DFT-LDA predicts that TiRh in P4/mmm has a cell volume per atom of 14.1 Å3/atom. Experiment gives it a volume of 14.95 Å³/atom (diffraction).
DFT (r2SCAN) gives delafossite CuO2Y in R-3m (+2.4% biaxial strain in the (10-10) plane) a cell volume per atom of 15.8 Å3/atom.
MACE-MPA-0 (machine-learned potential) gives BaFeLaMg2 in P4/mmm (-1% biaxial strain in the (001) plane) a cell volume per atom of 28.8 Å3/atom.
PET-OMAD-S (machine-learned potential) gives NbPt8Ta in Cmmm a cell volume per atom of 15.4 Å3/atom.